Simulation summary

MgPb3S3Se (R3m) by r2SCAN+rVV10+SOC -> volume 24.6 Å³ per atom
Mg2SeTe (R-3m) by DFT-PBEsol -> longitudinal speed of sound in a polycrystal 4.805 km/s, transverse speed of sound in a polycrystal 2.851 km/s, elastic Debye temperature 330.7 K
InGa<sub>4</sub>P<sub>5</sub> (R3m, rhombohedral), -2% uniaxial strain along [0001] by DFT-r2SCAN -> static dielectric constant 11.7
Ti2Pt2S6TeSe (Cm) by DFT-PBEsol (remark: doubtful: it includes the strain energy of another functional's geometry) -> formation energy -0.86 eV per atom
CaSrMgMoO6 (F-43m, No. 216) by DFT-HSE06 -> calculated smallest direct gap 3.561 eV
Ba<sub>4</sub>Li<sub>3</sub>AgP<sub>4</sub> (Imm2, orthorhombic) by HISS+SOC -> calculated smallest direct gap 1.792 eV
Nb<sub>3</sub>Fe<sub>3</sub>Ni<sub>3</sub>In<sub>2</sub>Ga (Imm2, orthorhombic) by DFT-PBEsol -> formation energy -0.14 eV per atom
HfReB<sub>2</sub> (Amm2, orthorhombic) by rev-vdW-DF2 -> calculated band gap 0.00 eV
SrCu3O4 (Cmmm), -1.5% uniaxial strain along [010], other dimensions held by TM -> density of states within about 0.2 eV of the Fermi level 0.387 states/eV per atom, largest spin moment on one atom 0.000 μB
Sc<sub>3</sub>AlN<sub>4</sub> (Pm-3m, cubic), at 6 GPa by DFT-HSE06 -> lattice constant a 4.373 Å, density 4.325 g/cm³, mean distance to the nearest neighbour 2.187 Å, shortest distance from N to its first shell of neighbours 2.187 Å, longest distance from N to its first shell of neighbours 2.187 Å, change in volume -2.515 %
calcium gallate (CaGa<sub>2</sub>O<sub>4</sub>) (P2<sub>1</sub>, monoclinic) by SevenNet-0+D3(BJ) (machine-learned potential) -> volume 13.6 Å³ per atom [measured: CaGa2O4 (P21/c): volume 13.29 Å³/atom (diffraction)]
GaAl<sub>2</sub>N<sub>3</sub> (P4/nmm, tetragonal), +2.4% biaxial strain in the (110) plane by DFT-r2SCAN (remark: without LO-TO splitting) -> highest zone-center phonon frequency 787 cm⁻¹
HfRhAu<sub>2</sub> (P4/mmm, tetragonal) by DFT-HSE06 -> density of states within about 0.2 eV of the Fermi level 0.574 states/eV per atom, mean Fermi velocity 3.820 10⁵ m/s, shear modulus (Hill average) 50.61 GPa, Young's modulus (Hill average) 139.4 GPa, elastic constant C11 257.5 GPa, elastic constant C12 141.8 GPa
Mg<sub>2</sub>Al<sub>3</sub>InO<sub>8</sub> (Cm, monoclinic) by MACE-MPA-0 (machine-learned potential) -> volume 9.6 Å³ per atom
GeSi2 (I-4m2), +2.4% uniaxial strain along [001] by GFN1-xTB (tight binding) -> energy relative to the unstrained cell 3.347 meV/atom, uniaxial stress, positive in tension 1.998 GPa
NaScO2 (P63/mmc) by DFT-PBEsol -> volume 11.7 Å³ per atom [measured: NaScO2 (R-3m): volume 11.77 Å³/atom (diffraction)]
NbAgCu<sub>4</sub> (F-43m, cubic) by PBEsol+DMFT -> largest lasting moment of a d shell in the paramagnet 0.243 μB, largest instantaneous moment of a d shell 1.854 μB, mass enhancement of the quasiparticles 1.125
Ba<sub>2</sub>NbO<sub>4</sub> (I4/mmm, tetragonal) by DFT-PBEsol -> formation energy -2.87 eV per atom
Cu<sub>2</sub>SnTe<sub>3</sub> (Imm2, orthorhombic) by SevenNet-0 (machine-learned potential) -> lowest optical phonon at the zone centre (negative if imaginary) 40.09 cm⁻¹
K2PdS2 (Immm) by DFT-PBEsol -> static dielectric constant 9.7
Pt<sub>5</sub>Ni (P4/mmm, tetragonal) by PET-OMat-S (machine-learned potential) -> formation energy -0.04 eV per atom
NbNi6Ge (P-6m2) by SevenNet-l3i5 (machine-learned potential) -> elastic constant C44 43.61 GPa, Poisson's ratio (Hill average) 0.374, longitudinal speed of sound in a polycrystal 5.547 km/s, transverse speed of sound in a polycrystal 2.484 km/s, elastic Debye temperature 365.0 K
Sn<sub>6</sub>TeSe<sub>3</sub> (Amm2, orthorhombic) by rVV10 (remark: without LO-TO splitting) -> highest zone-center phonon frequency 149 cm⁻¹
Sr<sub>2</sub>GaPO<sub>6</sub> (Fm-3m, cubic) by DFT-HSE06 -> calculated band gap 2.89 eV